Simulation summary

We ran rVV10 on 2H-tungsten diselenide (space group P6_3/mmc) and found that its Hill shear modulus is 33.43 GPa, its VRH-averaged elastic modulus E is 82.40 GPa, its elastic tensor component C11 is 173.9 GPa, its elastic tensor component C12 is 37.65 GPa and its elastic tensor component C13 is 14.28 GPa. As measured, WSe2 (P63/mmc) has a Young's modulus of 258.6 GPa (monolayer).

We ran r²SCAN on ThPt2Ge2 (space group P4/nmm) and found that its ΔH_f is -1.0 eV atom⁻¹.

When BaGe (space group Cmcm) (on the lattice of BaPb) is calculated with PBEsol (remark: doubtful), the average Fermi velocity is 4.566 10⁵ m/s.

We ran PET-OMAD-S (machine-learned potential) on Ti2MoRu3 (space group P4/mmm) (remark: without LO-TO splitting) and found that its maximum zone-center phonon frequency (no LO-TO splitting) is 346 1/cm.

We ran PBE on PbZnS2 (space group R-3m) (at 2 GPa) and found that its volumetric strain is -2.777 %.

We ran r²SCAN on CrNbF6 (space group I4/mmm) (+4.5% biaxial strain in the (001) plane) and found that its highest spin magnetic moment among all atomic sites is 3.760 Bohr magnetons, its total energy per atom referenced to zero strain is 44.47 meV atom⁻¹ and its mean in-plane stress σ_∥ (positive = tensile) is 8.642 GPa.

We ran revPBE+D3(BJ) on trigonal selenium and found that its elastic tensor component C33 is 109.9 GPa, its elastic tensor component C44 is 48.24 GPa, its Poisson's ratio (Voigt–Reuss–Hill average) is 0.213, its polycrystalline longitudinal sound velocity is 3.462 km s⁻¹, its aggregate shear-wave velocity V_S is 2.092 km s⁻¹ and its θ_D from elastic constants is 241.1 K. In experiments on it, the C33 is 76.1 GPa (trigonal, single crystal, 298 K), the C44 is 14.9 GPa (hexagonal, single crystal, 300 K), the Poisson's ratio is 0.27 (trigonal, isotropic value calculated from elastic data), the longitudinal speed of sound is 3350 m/s (293 K) and the Debye temperature is 151.7 K (hexagonal, calorimetric). In experiments on Se (amorphous), the transverse speed of sound is 0.96 km/s (290 K).

When Hf4Ti3C3N4 (space group I4mm) (on the lattice of Hf4Zr3C3N4) is calculated with PBE, the N(E) within ~0.4 eV of E_F is 0.357 states/eV per atom.

When Cu2InScO4 (space group P2/m) is calculated with PBE, the volume is 14 Å^3/atom.

We ran PET-OMat-S (machine-learned potential) on Mn3ZnSSe3 (space group Pm) and found that its K_0 is 52 GPa.

When NaCl-type cuprous chloride is calculated with PBEsol, the density is 5.272 g/cm3, the average nearest-neighbor distance is 2.498 Å, the unit-cell parameter a is 4.996 Å and the average distance from the Cu site to its 6 nearest neighbors is 2.498 Å. Experiment gives CuCl (sphalerite, F-43m) a density of 4.139 g/cm³ (298 K, X-ray density).

We ran WC on GaScO3 (space group R-3c) and found that its calculated E_g (direct) is 3.205 eV.

We ran LDA on WMoN (space group R3m) and found that its calculated band-gap energy is 0.0 eV.

When Ca3Cu2O4Cl2 (space group I4/mmm) (+2.4% uniaxial strain along [001], other dimensions held) is calculated with r²SCAN, the N(E) within ~0.4 eV of E_F is 0.137 states/eV per atom, the total energy per atom referenced to zero strain is 1.041 meV atom⁻¹ and the uniaxial stress σ (positive in tension) is 0.827 GPa.

We ran PBE0@PBE on MoSeS (space group P-3m1) and found that its calculated E_g (direct) is 1.914 eV.

We ran SevenNet-l3i5 (machine-learned potential) on cubic lead hafnate (space group Pm-3m) (started as Pmmm) and found that its Hill shear modulus is 82.20 GPa, its VRH-averaged elastic modulus E is 211.6 GPa, its elastic tensor component C11 is 314.2 GPa, its elastic tensor component C12 is 91.15 GPa, its elastic tensor component C44 is 66.91 GPa and its energy per atom referenced to the Pm-3m structure is 0.00 meV atom⁻¹.

When Cu3TeS3Cl (space group R3m) (+1.6% biaxial strain in the (0001) plane) is calculated with PBE, the total energy per atom referenced to zero strain is 2.919 meV atom⁻¹ and the mean in-plane stress σ_∥ (positive = tensile) is 1.517 GPa.

We ran PBE on YAlBN3 (space group P3m1) and found that its volume is 11 Å^3/atom.

When ZrCr2N3 (space group Immm) is calculated with SevenNet-l3i5 (machine-learned potential), the lowest Γ-point phonon frequency excluding acoustic modes (imaginary reported as negative) is -48.54 1/cm.

When ordered Ba0.5Sr0.5Hf0.5Ti0.5O3 (space group Cm) (-2% uniaxial strain along [001]) is calculated with PBE, the conduction-band effective mass is 0.67 m0.

We ran r²SCAN on ordered Sn0.25Ge0.25Si0.5O2 (space group P3) (at 2 GPa) (remark: doubtful) and found that its hole eff. mass (directional harmonic avg.) is 2.358 m0.

We ran PBEsol on gold monoiodide (space group P6_3mc) (remark: doubtful) and found that its volume is 32 Å^3/atom. Measurements on AuI (P42/ncm) find a volume of 32.48 Å³/atom (diffraction).

When NbWSe3Te (space group P3m1) (+3% biaxial strain in the (0001) plane) is calculated with PBE+D3(BJ), the unit-cell parameter a is 3.488 Å, the length of lattice vector c is 12.83 Å, the density is 7.878 g/cm3, the average nearest-neighbor distance is 2.614 Å, the shortest W–X distance (X in the first shell) is 2.579 Å and the longest center-to-vertex distance in the W coordination polyhedron is 2.579 Å.

When dhcp Pd (space group P63/mmc) is calculated with PBEsol, the θ_D from elastic constants is 267.5 K. Measurements on Pd (fcc, Fm-3m) find a Debye temperature of 275 K (calorimetric, approximate).